Simulation summary

O10SbTa3 [P4mm], at 9 GPa; PET-MAD-S 1.6 (machine-learned potential); atomic volume: 17.3 A^3/atom
Ge2N2O [Cmc21], -1% uniaxial strain along [001]; GGA-PBEsol; average electron effective mass: 0.32 m_e
P2PbSn [R3m]; PBE0; computed E_g: 1.51 eV
t-HfO2, +1% uniaxial strain along [001], other dimensions held; GGA-PBE; softest optical mode frequency at q = 0 (negative if unstable): 24.96 1/cm; mean clamped-ion dielectric constant: 5.003; vs observed: unstrained HfO2 (phase not stated): electronic permittivity = 4 (from refractive index squared)
MoS8V2W [P-6m2]; DFT-LDA; magnetization M: 0.00 μ_B/atom
Cu3TaAs2I2 [Cmm2], at 3 GPa; GGA-PBEsol; longest As bond length in the first coordination shell: 2.471 angstrom; volumetric strain: -7.675 %
M'-LuO4Ta [P2/c]; r²SCAN; density: 9.719 g/cm³; mean distance to the closest neighbouring atom: 1.972 angstrom; length of lattice vector a: 5.068 angstrom; b: 5.423 angstrom; c: 5.251 angstrom; conventional unit-cell parameter β: 96.13 degrees; vs observed: a = 5.237, b = 5.424, c = 5.058 Å (M'-type fergusonite, P2/a, ceramic, P2/a setting, powder XRD, on the paper's own axes); LuO4Ta (phase not stated): density = 9.75 g/cm³
Bi2Se2Te, sheet; rSCAN; computed min. direct gap: 1.501 eV
GeHfN8Si3Sn [Pm], at 1.5 GPa; PET-MAD-S 1.6 (machine-learned potential); atomic volume: 12.4 A^3/atom
C5WZr4 [R-3m], -3% uniaxial strain along [0001]; GGA-PBEsol; D(E) averaged from about 0.2 eV below to about 0.2 eV above E_F: 0.235 states/eV per atom; strain energy per atom: 14.06 meV per atom; stress along the uniaxial loading direction (positive for tension): -12.29 GPa
TiTaCo6 [P4/mmm]; DFT-LDA; D(E) averaged from about 0.2 eV below to about 0.2 eV above E_F: 1.259 states/eV per atom; max. atomic spin moment m_s: 0.000 μ_B
CuO3Sr2 [Immm], +1.5% uniaxial strain along [010], other dimensions held; GGA-PBEsol; computed E_g: 0.00 eV; vs observed: unstrained CuO3Sr2 (single-chain cuprate, Immm): band gap = 1.5 eV
CoMnRu2 [Imm2]; PET-OMat-S (machine-learned potential); atomic volume: 12.9 A^3/atom
AsSbSe2Te [P2/m]; DFT-LDA; atomic volume: 26.0 A^3/atom
ordered Ga0.875Al0.125P [P3m1], -2% biaxial strain in the (0001) plane; GGA-PBEsol; atomic volume: 19.5 A^3/atom
Ti3Al [P63/mmc], -1.5% biaxial strain in the (0001) plane; r²SCAN; softest optical mode frequency at q = 0 (negative if unstable): 157.3 1/cm
Ag2Cu3Se4 [P-43m], -0.8% biaxial strain in the (001) plane; DFT-LDA; strain energy per atom: 0.283 meV per atom; mean in-plane stress σ_∥ (positive = tensile): -0.262 GPa
O6Pb2ScTa [C2/m]; r²SCAN; density: 9.110 g/cm³; mean distance to the closest neighbouring atom: 2.129 angstrom; length of lattice vector a: 9.911 angstrom; b: 5.746 angstrom; c: 5.787 angstrom; conventional unit-cell parameter β: 125.5 degrees
ordered Bi2S1.5Te1.5 [R3m], -1% uniaxial strain along [1-100]; PBE+D3(BJ); computed E_g: 0.30 eV; vs observed: unstrained Bi2S1.5Te1.5 (alloy, R-3m): band gap = 0.2 eV (ARPES at 10-80 K)
Al6N8SiZn [Pm], +0.75% biaxial strain in the (010) plane; GGA-PBE; softest optical mode frequency at q = 0 (negative if unstable): 165.9 1/cm; mean clamped-ion dielectric constant: 4.768
Ti2WMoAl12 [I4/mmm]; PET-MAD-S 1.6 (machine-learned potential); elastic constant C44: 101.1 GPa
HfZrO4 [P-4m2], -1.5% uniaxial strain along [001], other dimensions held; GGA-PBE (remark: without LO-TO splitting); highest optical phonon frequency at Γ: 648 1/cm
AlB5N6 [Amm2]; PET-OMAD-S+D3(BJ) (machine-learned potential); atomic volume: 9.8 A^3/atom
kagome LuMn6Sn6, spins ferromagnetic; GGA-PBEsol; magnetization M: 1.01 μ_B/atom